DFT results

At the r2SCAN meta-GGA level, Hg4Zn3Te7 [R3m] (R3m order with 43% unlike pairs) shows a density of 6.913 g cm⁻³, a mean distance to the closest neighbouring atom of 2.720 Å, a unit-cell parameter a of 4.505 Å and a lattice parameter c of 77.54 Å.
At the GGA-PBEsol level, intermetallic CrAu3 [Pm-3m, No. 221] (biaxially strained by +2% in the (001) plane) shows a density of 16.04 g cm⁻³, a mean distance to the closest neighbouring atom of 2.843 Å, a smallest first-neighbour distance of chromium of 2.843 Å, a distance from Cr to its farthest first-shell neighbor of 2.915 Å and a strain perpendicular to the (001) plane of -3.086 %.
According to GGA-PBEsol, intermetallic NdNi2Al5 [Immm, No. 71] has a density of 5.001 g cm⁻³, a mean distance to the closest neighbouring atom of 2.435 Å, a unit-cell parameter a of 3.953 Å, a lattice parameter b of 6.949 Å, a lattice parameter c of 9.588 Å and an average distance from the Nd site to its 18 nearest neighbors of 3.345 Å. Measurements on NdNi2Al5 (Immm) find a = 3.979 Å (polycrystal, powder XRD, on the paper's own axes).
According to r2SCAN meta-GGA, HgS (mercury(II) sulfide) [P4_2/mnm, No. 136] has a density of 7.025 g cm⁻³, a mean distance to the closest neighbouring atom of 2.518 Å, a unit-cell parameter a of 7.217 Å, a lattice parameter c of 4.224 Å and a closest interatomic contact involving mercury of 2.518 Å. When HgS (phase not stated) is measured, the density is 7.73 g/cm³.
At the GGA-PBEsol level, Mg2Sb2O7 [C2/m] shows a density of 4.434 g cm⁻³, a mean distance to the closest neighbouring atom of 1.926 Å, a unit-cell parameter a of 6.441 Å, a lattice parameter b of 9.163 Å, a lattice parameter c of 5.206 Å and a ∠(a, c) of the conventional cell of 99.80 degrees.
At the r2SCAN meta-GGA level, Pb2MnWO6 [C2/m] shows a density of 9.415 g cm⁻³, a mean distance to the closest neighbouring atom of 2.084 Å, a unit-cell parameter a of 9.820 Å, a lattice parameter b of 5.698 Å, a lattice parameter c of 5.802 Å and a ∠(a, c) of the conventional cell of 125.5 degrees.
According to HSE06+D3, C12H4F4Cl2Se2 [P-1, No. 2] has a density of 2.239 g cm⁻³, a mean distance to the closest neighbouring atom of 1.336 Å, a unit-cell parameter a of 6.107 Å, a lattice parameter b of 7.418 Å, a lattice parameter c of 7.986 Å and an average distance from the Se site to its first coordination shell of 1.907 Å.
According to r²SCAN+D3(BJ), MgAg2F12 [P-4m2] has a density of 3.594 g cm⁻³, a mean distance to the closest neighbouring atom of 1.929 Å, a unit-cell parameter a of 5.850 Å, a lattice parameter c of 6.319 Å and an average distance from the Ag site to its 6 nearest neighbors of 1.909 Å.
According to r²SCAN+rVV10, silver tin arsenide (AgSnAs) [R-3m, No. 166] has a density of 7.266 g cm⁻³, a mean distance to the closest neighbouring atom of 2.784 Å, a unit-cell parameter a of 4.184 Å, a lattice parameter c of 27.27 Å and an average distance from the Ag site to its 7 nearest neighbors of 2.787 Å.
At the HSE06 hybrid DFT level, Tl2MnSiTe4 [I-42m, No. 121] shows a density of 6.478 g cm⁻³, a mean distance to the closest neighbouring atom of 2.802 Å, a unit-cell parameter a of 8.579 Å, a lattice parameter c of 6.981 Å and an average distance from the Te site to its 2 nearest neighbors of 2.658 Å.
At the r2SCAN meta-GGA level, SnHg2Cd3Se6 [C2] shows a density of 7.739 g cm⁻³, a mean distance to the closest neighbouring atom of 2.835 Å, a unit-cell parameter a of 7.033 Å, a lattice parameter b of 12.22 Å, a lattice parameter c of 7.025 Å and a ∠(a, c) of the conventional cell of 109.0 degrees.
At the GGA-PBEsol level, Pb5Se4Te [P63/mmc] shows a density of 6.759 g cm⁻³, a mean distance to the closest neighbouring atom of 3.009 Å, a unit-cell parameter a of 5.210 Å and a lattice parameter c of 30.93 Å.
At the r2SCAN meta-GGA level, intermetallic Ta7V [R-3m, No. 166] shows a density of 15.58 g cm⁻³, a mean distance to the closest neighbouring atom of 2.796 Å, a unit-cell parameter a of 4.625 Å, a lattice parameter c of 22.74 Å and an average distance from the V site to its 8 nearest neighbors of 2.807 Å.
At the r2SCAN meta-GGA level, copper scandium gallium telluride (CuScGaTe4) [P222, No. 16] shows a density of 5.047 g cm⁻³, a mean distance to the closest neighbouring atom of 2.615 Å, a unit-cell parameter a of 5.478 Å, a lattice parameter b of 6.364 Å, a lattice parameter c of 6.499 Å and an average distance from the Sc site to its 4 nearest neighbors of 2.793 Å.
According to r2SCAN meta-GGA, ordered Mg0.125Cd0.875O [Cm, No. 8] has a density of 6.161 g cm⁻³, a mean distance to the closest neighbouring atom of 2.126 Å, a unit-cell parameter a of 11.29 Å, a lattice parameter b of 7.189 Å, a lattice parameter c of 8.396 Å and a ∠(a, c) of the conventional cell of 132.0 degrees.
According to GGA-PBEsol, intermetallic MoAg7 [I4/mmm, No. 139] (remark: not the ground state; doubtful) has a density of 10.49 g cm⁻³, a mean distance to the closest neighbouring atom of 2.873 Å, a lattice parameter c of 8.161 Å and an average distance from the Mo site to its 12 nearest neighbors of 2.877 Å.
At the r2SCAN meta-GGA level, potassium tantalum aluminum oxide (K2TaAlO6) [Fm-3m, No. 225] (uniaxial [001] strain of -4.5%) shows a density of 5.454 g cm⁻³, a mean distance to the closest neighbouring atom of 2.056 Å, a smallest first-neighbour distance of potassium of 2.716 Å, a distance from K to its farthest first-shell neighbor of 2.793 Å and an average lateral strain of 1.141 %.
At the r2SCAN meta-GGA level, In6AlAs5Sb2 [R3m] shows a density of 5.358 g cm⁻³, a mean distance to the closest neighbouring atom of 2.649 Å, a unit-cell parameter a of 4.365 Å, a lattice parameter c of 75.17 Å and an average distance from the As site to its 4 nearest neighbors of 2.650 Å.
According to r2SCAN meta-GGA, intermetallic WRu3 [Pm-3m, No. 221] has a density of 14.36 g cm⁻³, a mean distance to the closest neighbouring atom of 2.710 Å, a unit-cell parameter a of 3.833 Å and an average distance from the Ru site to its 12 nearest neighbors of 2.710 Å.
According to r2SCAN meta-GGA, rock-salt cadmium monoxide (biaxially strained by -1% in the (001) plane) has a density of 8.169 g cm⁻³, a mean distance to the closest neighbouring atom of 2.339 Å, a smallest first-neighbour distance of cadmium of 2.339 Å, a distance from Cd to its farthest first-shell neighbor of 2.386 Å and a strain perpendicular to the (001) plane of 1.027 %. As measured, unstrained CdO (cubic, Fm-3m) has a density of 8150 kg/m³ (298 K).
According to r2SCAN meta-GGA, intermetallic CoCu6 [R-3, No. 148] has a density of 9.092 g cm⁻³, a mean distance to the closest neighbouring atom of 2.527 Å, a unit-cell parameter a of 6.698 Å, a lattice parameter c of 6.208 Å and an average distance from the Co site to its 12 nearest neighbors of 2.533 Å.
According to HSE06+D3, C14H14I2N2OZn [P-1, No. 2] has a density of 2.107 g cm⁻³, a mean distance to the closest neighbouring atom of 1.253 Å, a unit-cell parameter a of 8.517 Å, a lattice parameter b of 9.509 Å, a lattice parameter c of 10.71 Å and an average distance from the I site to its first coordination shell of 2.553 Å.
According to r2SCAN meta-GGA, intermetallic Cu2CoAl3 [P4/mmm, No. 123] has a density of 5.962 g cm⁻³, a mean distance to the closest neighbouring atom of 2.507 Å, a unit-cell parameter a of 2.900 Å, a lattice parameter c of 8.840 Å and an average distance from the Co site to its 14 nearest neighbors of 2.645 Å.
At the r2SCAN meta-GGA level, beryllium zinc sulfide (BeZn6S7) [R3m, No. 160] shows a density of 3.942 g cm⁻³, a mean distance to the closest neighbouring atom of 2.281 Å, a unit-cell parameter a of 3.760 Å, a lattice parameter c of 64.58 Å and an average distance from the Be site to its 4 nearest neighbors of 2.215 Å.